Simulation summary

A bismuth-for-selenium substitution (site 1 of 3) in NbWSSe3 [P3m1] (1-in-12 replacement) was studied in GFN1-xTB (tight binding), where its density of states N(E) averaged over approximately EF ± 0.4 eV equals 0.539 states/eV per atom.
The (010) surface plane of Th2SiGe [Pmc2_1] (film thickness 17.6 Å) was studied in r²SCAN+rVV10, where its density of states N(E) averaged over approximately EF ± 0.2 eV equals 0.712 states/eV per atom.
Within r2SCAN, the (010) surface of Ca2Ge [Pnma] (7.2 Å film) is found to have an ionization potential (IP) of 3.3 eV.
Within PBEsol, the (010) surface plane of Hf-In compound HfIn [Pnma] (film thickness 6.1 Å) is found to have a nearest-neighbor distance averaged over all atoms of 2.895 Å, a film thickness measured between the outermost atomic centers of 5.073 Å and a minimum distance between any two atoms of 2.872 Å.
Within LDA, the (0001) surface plane of β-trisilicon tetranitride [P6_3/m] (film thickness 7.3 Å) is found to have an electron affinity of 4.2 eV. Measurements on Si3N4 (amorphous) find an electron affinity of 2.1 eV.
Within HSE06@PBE, cubic perovskite lead metastannate is found to have a calculated VBM–CBM gap of 3.2 eV. Experimentally, PbSnO3 (Fd-3m) has a band gap of 2.8 eV (powder, UV-vis diffuse reflectance).
Within LAK, Ca3AsBr3 [Pm-3m] is found to have a formation energy per atom of -2.1 eV atom⁻¹.
The (100) surface plane of Mn-Fe-Ni compound MnFeNi2 [I-4m2] (film thickness 5.2 Å) was studied in MEAM (force field) (remark: not the ground state), where its specific surface energy equals 2.0 J/m².
RbZnBr3 [P63/mmc] was studied in PBEsol, where its me* equals 0.70 m0.
A 2D form of Mo2Te3S [Cm] (1-layer) was studied in LDA (remark: doubtful), where its ionization potential (IP) equals 5.5 eV.
Within r2SCAN, the (100) surface plane of Ni2TlS2 (nickel thallium sulfide) [I4/mmm] (film thickness 3.7 Å) is found to have an electron work function of 4.7 eV.
The (001) surface plane of alpha-cristobalite silicon(IV) oxide [P4_12_12] (film thickness 8.6 Å) was studied in SevenNet-l3i5 (machine-learned potential), where its specific surface energy equals 1.9 J/m². Measurements on SiO2 (amorphous) find a mean surface energy of 0.259 J/m² (296 K, surface enthalpy, dried precipitated silica gel, heat of solution calorimetry).
Within PBE, TeSe2 [C2] is found to have a highest Gamma-point phonon wavenumber of the calculated cell of 196.0 cm⁻¹.
Ag2AlF5 (silver aluminum fluoride) [P4/mmm] was studied in PBEsol (remark: doubtful: the cell is unstable against strain in DFT), where its single-crystal elastic constant C11 equals 77.47 GPa, its single-crystal elastic constant C12 equals 8.44 GPa, its single-crystal elastic constant C13 equals 33.03 GPa, its single-crystal elastic constant C33 equals 159.0 GPa and its single-crystal elastic constant C44 equals -10.40 GPa.
A neutral titanium monovacancy (site 1 of 2) in BaSr2Ti3O9 (barium strontium titanium oxide) [P4/mmm] (30-atom supercell) was studied in PBEsol, where its average outward breathing displacement of the defect's nearest neighbours equals 0.102 Å and its largest displacement of a host atom equals 0.188 Å.
Within r2SCAN, the (11-20) surface plane of indium mononitride (film thickness 9.0 Å) is found to have a calculated minimum vertical band gap of 0.620 eV. Measurements on bulk InN (P63mc) find a band gap of 0.7 eV (photoluminescence).
A neutral titanium monovacancy (site 2 of 2) in Ti4MoN5 (titanium molybdenum nitride) [C2/m] (30-atom supercell) was studied in PBEsol, where its density of states N(E) averaged over approximately EF ± 0.4 eV equals 0.364 states/eV per atom.
Within PBEsol, Li3NbS4 [P-43m] is found to have a calculated VBM–CBM gap of 2.8 eV.
Within r²SCAN+SOC, Sn substituting for Nb in Ta2NbC3 [P-3m1] (1 in 4) is found to have a density of states N(E) averaged over approximately EF ± 0.4 eV of 0.322 states/eV per atom.
Li2ZnSi2O6 [P2] was studied in PBE, where its atomic volume equals 13 Å³/atom.
Hf2ZrSnSe8 (hafnium zirconium tin selenide) [P1] was studied in HSE06@PBE, where its calculated VBM–CBM gap equals 0.7 eV.
Within PET-OMat-S (machine-learned potential), PtNiCuZn [Pmm2] is found to have a formation energy per atom of -0.2 eV atom⁻¹.
The (100) surface of BaFe2S4 [I4/m] (10.9 Å film) was studied in r2SCAN (remark: doubtful: it includes the strain energy of another functional's geometry), where its specific surface energy equals 0.3 J/m².
Within MEAM (force field), the neutral iridium self-interstitial in iridium (27-atom supercell, elemental reference states) is found to have a defect formation energy of 18.3 eV.